First-principles data

Within LDA, NiAl2Cu3 in Pmmm (remark: without LO-TO splitting) is found to have a highest phonon wavenumber at q = 0 (without LO–TO splitting) of 357 cm^-1.
Within PET-OMat-S (machine-learned potential), MgTaCo2 in Fm-3m, No. 225 (remark: without LO-TO splitting) is found to have a highest phonon wavenumber at q = 0 (without LO–TO splitting) of 336 cm^-1.
Within MACE-MPA-0 (machine-learned potential), Na2ScTiO4 in P2/m, No. 10 (remark: without LO-TO splitting) is found to have a highest phonon wavenumber at q = 0 (without LO–TO splitting) of 508 cm^-1.
Al2SeS in Cm, No. 8 was studied in rev-vdW-DF2 (remark: without LO-TO splitting), where its highest phonon wavenumber at q = 0 (without LO–TO splitting) equals 464 cm^-1.
Within SevenNet-l3i5 (machine-learned potential), CaRhP in P4_2/mmc, No. 131 (remark: without LO-TO splitting) is found to have a highest phonon wavenumber at q = 0 (without LO–TO splitting) of 447 cm^-1.
AgAu2CuIn2 in P3m1 was studied in PET-OMat-S (machine-learned potential) (remark: without LO-TO splitting), where its highest phonon wavenumber at q = 0 (without LO–TO splitting) equals 156 cm^-1.
MgZrFeGe2 in C2/m, No. 12 was studied in MACE-MPA-0 (machine-learned potential) (remark: without LO-TO splitting), where its highest phonon wavenumber at q = 0 (without LO–TO splitting) equals 281 cm^-1.
Within SevenNet-l3i5 (machine-learned potential), Ir5Ni4 in I4/mmm, No. 139 (remark: without LO-TO splitting) is found to have a highest phonon wavenumber at q = 0 (without LO–TO splitting) of 246 cm^-1.
GdPd2In3 in P6/mmm, No. 191 was studied in HSE06 (remark: without LO-TO splitting), where its highest phonon wavenumber at q = 0 (without LO–TO splitting) equals 240 cm^-1.
Within PBEsol, InAgSe2 in P-42_1m, No. 113 (remark: without LO-TO splitting) is found to have a highest phonon wavenumber at q = 0 (without LO–TO splitting) of 179 cm^-1. As measured, InAgSe2 (I-42d) has a highest zone-centre phonon of 219 cm⁻¹ (single crystal, polarised far-infrared reflectivity at room temperature).
Ti2CoNiGe2 in Pmc2_1, No. 26 was studied in PBEsol (remark: without LO-TO splitting), where its highest phonon wavenumber at q = 0 (without LO–TO splitting) equals 320 cm^-1.
Within PBEsol, Al3Si5N9O in Pbcm (remark: without LO-TO splitting) is found to have a highest phonon wavenumber at q = 0 (without LO–TO splitting) of 1248 cm^-1.